Simulation summary

When Al2 Bi1 La1 O6 (P4_2/mcm) is calculated with GGA-PBEsol, the harmonic mean of the directional hole effective masses is 1.164 m_0.
When gallium(II) sulfide (GaS) (P6_3mc) (at the lattice parameters of GaSe) is calculated with HSE06@PBE, the calculated direct band gap is 1.596 eV. Measurements on unstrained GaS (P63/mmc) find a smallest direct gap of 2.83 eV (single crystal, 298 K, E0 reflection peak at zone centre, possibly excitonic, same for both polarizations).
We ran MACE-MPA-0 (machine-learned potential) on Hg1 Li3 (Pm-3m) and found that its average volume per atom is 17.7 Å³/atom. In experiments on Hg1 Li3 (Fm-3m), the volume is 17.65 Å³/atom (diffraction).
We ran GGA-PBEsol on Al3 As5 Ga3 Sb1 (P3m1) (-2% (0001) biaxial strain) and found that its softest optical mode frequency at q = 0 (negative if unstable) is 35.14 1/cm.